Computed values

Formula  Symmetry  System  Theory  Remark  Result  experiment
K3Ta2BiO9  #164  Zr dopant on a Ta site, substituted fraction x = 1/4  r2SCAN  -  unit-cell edge length a 5.769 Å; lattice parameter c 7.084 Å; avg. dopant–NN distance (6 neighbors) 2.084 Å; lattice volume change on a per-atom basis 2.483 %  -
MgCoGa2  P21/c  -  r2SCAN  -  unit-cell edge length a 5.113 Å; lattice parameter b 7.186 Å; lattice parameter c 7.970 Å; ρ 6.219 g/cc; avg. NN distance r_NN 2.461 Å; interaxial angle β in the conventional cell 125.7 deg  a = 5.151, b = 7.257, c = 8.026 Å (single crystal, single-crystal diffraction, on the paper's own axes)
NaCaVO4  Cmcm  Sn substituting for V, 1 in 4  r2SCAN  -  unit-cell edge length a 5.917 Å; lattice parameter b 9.444 Å; lattice parameter c 7.141 Å; avg. dopant–NN distance (4 neighbors) 1.943 Å; lattice volume change on a per-atom basis 2.965 %  -
SnGeSe4  -  2D sheet  r2SCAN  -  unit-cell edge length a 6.435 Å; lattice parameter b 7.464 Å; thickness t measured between outermost atomic centres 3.105 Å  -
Si6C5Ge  #115  -  PBEsol  -  unit-cell edge length a 3.163 Å; lattice parameter c 13.96 Å  -
Ba5LaO6  C2/m  -  r2SCAN  -  unit-cell edge length a 6.699 Å; lattice parameter b 11.60 Å; lattice parameter c 6.678 Å  -
Ba5Au2O8  #139  Zn dopant on an Au site, substituted fraction x = 1/4  r2SCAN  -  unit-cell edge length a 8.647 Å; lattice parameter c 6.996 Å; avg. dopant–NN distance (4 neighbors) 1.973 Å; lattice volume change on a per-atom basis -0.573 %  -
1T-PdTe2  -  Hf dopant on a Pd site, substituted fraction x = 1/9  PBEsol  -  unit-cell edge length a 4.007 Å; lattice parameter c 5.273 Å; avg. dopant–NN distance (6 neighbors) 2.803 Å; lattice volume change on a per-atom basis 2.759 %  -
KCuS  Pnma  Pb substituting for Cu, 1 in 8  HSE06  -  unit-cell edge length a 10.75 Å; lattice parameter b 5.375 Å; lattice parameter c 6.473 Å; avg. dopant–NN distance (2 neighbors) 2.684 Å; lattice volume change on a per-atom basis 2.802 %  -
Mg7Zn  #187  -  r2SCAN  -  unit-cell edge length a 6.238 Å; lattice parameter c 5.031 Å  -
ZnIn2GeO6  #146  Cd dopant on an In site (site 1 of 2), substituted fraction x = 1/8  r2SCAN  -  unit-cell edge length a 5.282 Å; lattice parameter c 13.89 Å; avg. dopant–NN distance (6 neighbors) 2.251 Å; lattice volume change on a per-atom basis 0.018 %  -
AgCd2GaS2Se2  Pm  -  r2SCAN  -  unit-cell edge length a 6.830 Å; lattice parameter b 4.086 Å; lattice parameter c 7.294 Å  -
La8As3PSe4  #166  Hf dopant on a La site (next to 2 As, 1 P and 3 Se), substituted fraction x = 1/16  r2SCAN  -  unit-cell edge length a 8.592 Å; lattice parameter c 21.23 Å; avg. dopant–NN distance (6 neighbors) 2.866 Å; lattice volume change on a per-atom basis -2.301 %  -
In4GaN5  I-4  Si substituting for N (next to 4 In), 1 in 15  r2SCAN  -  unit-cell edge length a 7.862 Å; lattice parameter c 4.937 Å; avg. dopant–NN distance (4 neighbors) 2.471 Å; lattice volume change on a per-atom basis 4.129 %  -
Ruddlesden-Popper Ba2SnO4  -  Be dopant on a Sn site, substituted fraction x = 1/5  r2SCAN  -  unit-cell edge length a 4.173 Å; lattice parameter c 13.13 Å; avg. dopant–NN distance (6 neighbors) 2.014 Å; lattice volume change on a per-atom basis -0.733 %  -
BaMnF4  Cmc21  Ni substituting for Mn, 1 in 4  HSE06  not the ground state  unit-cell edge length a 4.192 Å; lattice parameter b 15.05 Å; lattice parameter c 6.019 Å; avg. dopant–NN distance (6 neighbors) 2.024 Å; lattice volume change on a per-atom basis -2.480 %  -